Calculated properties

When Nb2S5 (C2) is calculated with MACE-MPA-0 (machine-learned potential) (remark: without LO-TO splitting), the top optical phonon is 394 cm⁻¹. When a 2D form of ZrSe$_{2}$ is calculated with PET-MAD-S 1.6+D3(BJ) (machine-learned potential) (remark: without LO-TO splitting), the top optical phonon is 257 cm⁻¹. When Al$_{4}$PtCoIr$_{2}$ (Cmmm, #65) is calculated with MACE-MPA-0 (machine-learned potential) (remark: without LO-TO splitting), the top optical phonon is 378 cm⁻¹. We ran PBE+D3(BJ) on ZrHf$_{2}$Se$_{6}$ (P$\bar{3}$m1, #164) (remark: without LO-TO splitting) and found that its top optical phonon is 261 cm⁻¹. When high tridymite (SiO$_{2}$) (+0.8% uniaxial strain along [0001]) is calculated with non-SCC DFTB (tight binding) (remark: without LO-TO splitting), the top optical phonon is 1272 cm⁻¹. As measured, unstrained SiO2 (P42/mnm) has a highest zone-centre phonon of 966.2 cm⁻¹ (Raman). When PtCuAsI (P3m1, #156) is calculated with SevenNet-0 (machine-learned potential) (remark: without LO-TO splitting), the top optical phonon is 206 cm⁻¹. We ran PET-OMAD-S+D3(BJ) (machine-learned potential) on ScGaAs2 (P3m1) (remark: without LO-TO splitting) and found that its top optical phonon is 308 cm⁻¹. When wurtzite CdS is calculated with DFT (PBE) (remark: without LO-TO splitting), the top optical phonon is 281 cm⁻¹. When CdS (F-43m) is measured, the highest zone-centre phonon is 246 cm⁻¹ (film, 4.1 nm, 100 K, in situ resonant Raman).